[r2SCAN] V3Rh5 (Amm2, orthorhombic): resistivity ρ at 300 K = 56.9 μΩ-cm
[LDA (VWN)] Ni2CuZn (C2/m), on the lattice of Ir2CuZn: D(E) averaged from about 0.2 eV below to about 0.2 eV above E_F = 0.879 states/eV per atom, average v_F = 3.390 10⁵ m/s, largest single-site spin moment (m_max) = 0.000 μB
[PET-OMat-S (machine-learned potential)] LaYCo (Immm, orthorhombic), uniaxial [100] strain of +1.6%: cell volume per atom = 26.4 Å3/atom
[LDA] Rb2Na2SeTe (P4mm, tetragonal): theoretical minimum vertical band gap = 1.649 eV
[DSH] rhombohedral perovskite potassium niobate: theoretical E_g = 4.66 eV
[rVV10] zirconium triselenide (P21/m, monoclinic), uniaxial [010] strain of +1%: strain energy per atom = 0.823 meV atom⁻¹, uniaxial tensile stress (negative in compression) = 1.063 GPa
[MACE-MPA-0+D3(BJ) (machine-learned potential)] KCoO2 (P4/nmm, tetragonal) (remark: not the ground state): cell volume per atom = 14.4 Å3/atom; vs measured: volume 14.36 Å³/atom (diffraction)
[HSE06] GaAl4BP6 (Cm): theoretical minimum vertical band gap = 1.877 eV
[PBEsol] TlAlPAs (Cm, monoclinic): Hill-averaged shear modulus G_H = 31.78 GPa, Young's modulus E in the Hill approximation = 81.68 GPa, Hill-averaged Poisson ratio = 0.285, v_L (polycrystal) = 4.322 km/s, speed of sound (shear waves, polycrystal) = 2.369 km/s
[PBEsol] RaAlInTe4 (I222), +2.4% uniaxial strain along [100]: frequency of the lowest Γ-point optical mode (negative values denote imaginary frequencies) = 23.33 cm⁻¹
[LDA] CdSn2Se3 (P-3m1): D(E) averaged from about 0.2 eV below to about 0.2 eV above E_F = 0.031 states/eV per atom
[HSE06] ScRu3B2 (P6/mmm, hexagonal): ΔH_f = -0.57 eV/atom
[HSE06] HfScZnGa (I-4m2, tetragonal), lattice parameters set to HfTiZnGa values (remark: without LO-TO splitting): highest optical phonon frequency at Γ = 281 cm⁻¹
[r2SCAN] KLiMg2Bi2 (P4mm, tetragonal) (remark: doubtful): m_h* (harmonic average over directions) = 0.369 mₑ
[revTPSS] AgInTe2 (R3m) (remark: doubtful: it includes the strain energy of another functional's geometry): ΔH_f = -0.12 eV/atom; vs measured: AgInTe2 (I-42d): formation enthalpy -123 kJ/mol
[LDA] ZnCuSi (F-43m, cubic): D(E) averaged from about 0.2 eV below to about 0.2 eV above E_F = 0.289 states/eV per atom, average v_F = 10.85 10⁵ m/s
[r2SCAN] Zr2As (I4/mmm): frequency of the lowest Γ-point optical mode (negative values denote imaginary frequencies) = 97.43 cm⁻¹
[MACE-MPA-0 (machine-learned potential)] Co2AuSi2 (P4/mbm): ΔH_f = -0.26 eV/atom
[SevenNet-0 (machine-learned potential)] Lu2Mg (P63/mmc, hexagonal): bulk modulus K = 47 GPa
[HSEsol+SOC] LiThNSe (R-3m, rhombohedral): theoretical E_g = 2.58 eV
[r2SCAN] NbRuRhPt (Pmmm, orthorhombic): D(E) averaged from about 0.2 eV below to about 0.2 eV above E_F = 0.493 states/eV per atom, average v_F = 5.470 10⁵ m/s, Drude ħω_p (rms average over x, y and z) = 5.465 eV, directionally averaged resistivity–mean free path product = 10.53 10⁻¹⁶ Ω m²
[r2SCAN] Li2AgBiBr6 (R3, rhombohedral), (0001) biaxial strain, ε = +2%: total (electronic + ionic) dielectric constant = 16.3
[LDA] PbLaAgSeTe2 (Cmcm, orthorhombic) (remark: without LO-TO splitting): highest optical phonon frequency at Γ = 157 cm⁻¹
[WC] rock-salt barium telluride, (001) biaxial strain, ε = -1.5%: strain energy per atom = 5.540 meV atom⁻¹, avg. in-plane stress (+ = tension) = -1.448 GPa
[HISS+SOC] In3Ga3P4Sb2 (P3m1): cell volume per atom = 25.3 Å3/atom
[MACE-MPA-0+D3(BJ) (machine-learned potential)] cuprous chromite (Cmcm, orthorhombic), at 6 gigapascals (remark: doubtful: it relaxed to a cell whose proportions differ from the given one's by over 8%): cell volume per atom = 10.9 Å3/atom; vs measured: CuCrO2 (R-3m) at ambient pressure: volume 10.91 Å³/atom (diffraction)
[PBEsol] ordered Nb4Mo0.5W0.5 (P-1, triclinic): D(E) averaged from about 0.4 eV below to about 0.4 eV above E_F = 1.127 states/eV per atom, Hill-averaged shear modulus G_H = 44.23 GPa, Young's modulus E in the Hill approximation = 123.6 GPa, largest normal-mode wavenumber at the simulation cell's Brillouin-zone center = 226.7 cm⁻¹, enthalpy of mixing ΔH_mix from the I4/m end members Nb4Mo and Nb4W = 0.475 meV atom⁻¹, Hill-averaged Poisson ratio = 0.398
[PET-OMAD-S (machine-learned potential)] PdAl2Se4 (I-42m, tetragonal): frequency of the lowest Γ-point optical mode (negative values denote imaginary frequencies) = 62.40 cm⁻¹
[HSE06] CuAlSnSe4 (I-4, tetragonal), (001) biaxial strain, ε = -2%: (001) out-of-plane strain = 1.890 %
[PBEsol] zinc-blende gallium nitride: cell volume per atom = 11.4 Å3/atom; vs measured: GaN (P63mc): volume 11.52 Å³/atom (diffraction)
[PBEsol] ScPtCuIn (F-43m, cubic): frequency of the lowest Γ-point optical mode (negative values denote imaginary frequencies) = 83.07 cm⁻¹
[PBEsol] CsKAuSb (P21/m) (remark: doubtful): total (electronic + ionic) dielectric constant = 13.0